tetragonal Pt₃Ga(101) surface [I4/mcm, no. 140], 6.7 Å film by GGA-PBEsol -> computed band gap 0.00 eV
tetragonal SrCu₂As₂(100) surface [P4/nmm, no. 129], 10.6 Å film by HSE -> computed band gap 0.00 eV; vs lab value: bulk SrCu2As2 (I4/mmm): band gap = 0 eV (metallic, no gap)
tetragonal ScIn₄N₅(100) surface [I4/m, no. 87], 3.6 Å film by GGA-PBEsol -> computed band gap 0.00 eV
orthorhombic Ca₂AlSi(010) surface [Amm2, no. 38], 19.9 Å film by HSE -> computed band gap 0.00 eV
tetragonal In₂GaAlTe₄(100) surface [I-42m, no. 121], 4.1 Å film by HISS -> computed band gap 1.11 eV
NaCN phase III by optB88-vdW -> computed band gap 5.20 eV
Mg4Pd5Au [P4/mmm], (101) surface, 12.6 Å film by HSE -> computed band gap 0.00 eV
tetragonal RbKZrCl₆ [I-4, no. 82] by GGA-PBEsol -> computed band gap 3.65 eV